{"formula": "tungsten diarsenide", "sg": "I4/mmm", "xc": "vdW-DF-C09", "formation energy per atom [eV per atom]": 0.25}
{"formula": "2H-WTe2", "sg": "P63/mmc", "case": "+1.5% uniaxial strain along [1-100]", "xc": "rev-vdW-DF2", "remark": "without LO-TO splitting", "highest-frequency Γ mode without LO–TO splitting [1/cm]": 234}
{"formula": "Ga₃B₃N₅As", "sg": "Cm", "case": "+2.4% [100] uniaxial strain, lateral dimensions fixed", "xc": "HSE06@PBE", "calculated bandgap energy [eV]": 1.21}
{"formula": "Ba₃SrMn₄O₁₂", "sg": "P-3m1", "xc": "PET-OMat-S (machine-learned potential)", "remark": "not the ground state", "cell volume per atom [Å³ per atom]": 13.1}
{"formula": "lithium selenoindate", "sg": "P-4m2", "xc": "GGA-PBEsol", "CBM effective mass [mₑ]": 0.15}
{"formula": "BVC₂", "sg": "P6₃mc", "xc": "GGA-PBEsol", "frequency of the lowest Γ-point optical mode (negative values denote imaginary frequencies) [1/cm]": -52.13}
{"formula": "yttrium orthoniobate", "sg": "P2/c", "case": "+2% equibiaxial strain in (010)", "xc": "GGA-PBEsol", "frequency of the lowest Γ-point optical mode (negative values denote imaginary frequencies) [1/cm]": 137.1, "mean clamped-ion dielectric constant": 4.984, "direction-averaged n(0)": 2.232}
{"formula": "disodium peroxide", "sg": "Immm", "xc": "GGA-PBE", "frequency of the lowest Γ-point optical mode (negative values denote imaginary frequencies) [1/cm]": 174.4}
{"formula": "scheelite-type strontium molybdate(VI)", "sg": "I4₁/a", "case": "[001]–[110] shear strain: +3%", "xc": "MACE-MPA-0 (machine-learned potential)", "elastic strain energy [meV per atom]": 1.276, "shear stress component [GPa]": 0.884}
{"formula": "ZnCdGa4Se8", "sg": "C2", "xc": "GGA-PBEsol", "CBM effective mass [mₑ]": 0.13}
{"formula": "defect chalcopyrite cadmium gallium telluride", "sg": "I-4", "case": "-1% equibiaxial strain in (100)", "xc": "PW91", "directionally averaged hole effective mass (harmonic mean) [mₑ]": 0.201}
{"formula": "CrMoN₂", "sg": "P6₃/mmc", "case": "+3.6% equibiaxial strain in (0001)", "xc": "GGA-PBE", "density of states N(E) averaged over approximately EF ± 0.2 eV [states/eV per atom]": 0.701, "elastic strain energy [meV per atom]": 46.65, "average in-plane stress (tensile positive) [GPa]": 20.54}
{"formula": "Pb₂CuTeO₆", "sg": "I4/m", "case": "+1% equibiaxial strain in (001)", "xc": "PBE+U", "total magnetic moment per atom [μ_B/atom]": 0.10}
{"formula": "SnGeSe2", "case": "sheet, +1.6% uniaxial strain in its plane, at right angles to a shortest lattice vector", "xc": "GLLB-SC", "remark": "doubtful: the k-points may have missed a band edge, or a crossing of bands", "calculated bandgap energy [eV]": 1.50}
{"formula": "B1 vanadium(IV) carbide", "case": "+1% equibiaxial strain in (001)", "xc": "GFN1-xTB (tight binding)", "frequency of the lowest Γ-point optical mode (negative values denote imaginary frequencies) [1/cm]": 399.4}
{"formula": "Hg₄Zn₄S₇Se", "sg": "P3m1", "case": "-3% uniaxial deformation along [0001]", "xc": "Stillinger-Weber (force field)", "remark": "without LO-TO splitting", "highest-frequency Γ mode without LO–TO splitting [1/cm]": 469}
{"formula": "Pt₃Fe", "sg": "C2/m", "xc": "SevenNet-0 (machine-learned potential)", "cell volume per atom [Å³ per atom]": 14.6, "measured": "Pt3Fe (Pm-3m): volume = 14.42 Å³/atom (diffraction)"}
{"formula": "HfTaSnS₆", "sg": "P3m1", "case": "P = 4 GPa", "xc": "r²SCAN", "density of states N(E) averaged over approximately EF ± 0.2 eV [states/eV per atom]": 0.232}
{"formula": "anti-NiAs-type niobium(III) nitride", "case": "+0.8% equibiaxial strain in (0001)", "xc": "MACE-MPA-0 (machine-learned potential)", "remark": "without LO-TO splitting", "highest-frequency Γ mode without LO–TO splitting [1/cm]": 616}
{"formula": "Sc₂In₂AlN₅", "sg": "R3m", "case": "-0.75% uniaxial deformation along [0001]", "xc": "GGA-PBEsol", "calculated direct band gap [eV]": 1.550}
{"formula": "YLuAl₂O₆", "sg": "R3", "case": "fixed LuBiAl₂O₆ cell", "xc": "GGA-PBE", "remark": "doubtful", "directionally averaged hole effective mass (harmonic mean) [mₑ]": 1.711}
{"formula": "LaBiAl₂O₆", "sg": "R32", "case": "-0.75% equibiaxial strain in (0001)", "xc": "WC", "calculated direct band gap [eV]": 2.690}
{"formula": "Al₂TeSe", "sg": "R3m", "xc": "optB86b-vdW", "calculated bandgap energy [eV]": 0.90}
{"formula": "TiSi₂O₆", "sg": "C222", "case": "P = 12 GPa", "xc": "SevenNet-0+D3(BJ) (machine-learned potential)", "cell volume per atom [Å³ per atom]": 14.2}
{"formula": "Sc₂InN₃", "sg": "Immm", "case": "P = 4 GPa", "xc": "PET-MAD-S 1.6 (machine-learned potential)", "frequency of the lowest Γ-point optical mode (negative values denote imaginary frequencies) [1/cm]": 156.1}
{"formula": "Cd₃Hg₄S₄Se₃", "sg": "R3m", "xc": "SevenNet-l3i5+D3(BJ) (machine-learned potential)", "bulk modulus [GPa]": 53}
{"formula": "PVO₄", "sg": "Cmmm", "xc": "GGA-PBEsol", "d_max from O to its first coordination shell [angstrom]": 1.753}
{"formula": "Ga₂NAs", "sg": "R3m", "xc": "GGA-PBE", "cell volume per atom [Å³ per atom]": 17.4}
{"formula": "GaB5N4P2", "sg": "Amm2", "xc": "MACE-MPA-0+D3(BJ) (machine-learned potential)", "remark": "doubtful: it relaxed to a cell whose proportions differ from the given one's by over 8%", "formation energy per atom [eV per atom]": -0.31}
{"formula": "Sr₆SnGeO₂", "sg": "Imm2", "xc": "MACE-MPA-0 (machine-learned potential)", "frequency of the lowest Γ-point optical mode (negative values denote imaginary frequencies) [1/cm]": 18.82}
{"formula": "Pb₃ZrTi₂O₉", "sg": "Pm", "case": "+3.6% equibiaxial strain in (001)", "xc": "GGA-PBEsol", "remark": "doubtful", "CBM effective mass [mₑ]": 1.06}
{"formula": "InGaTe2", "sg": "I222", "case": "+1.6% biaxial strain in the (001) plane", "xc": "GGA-PBE", "cell volume per atom [Å³ per atom]": 31.8}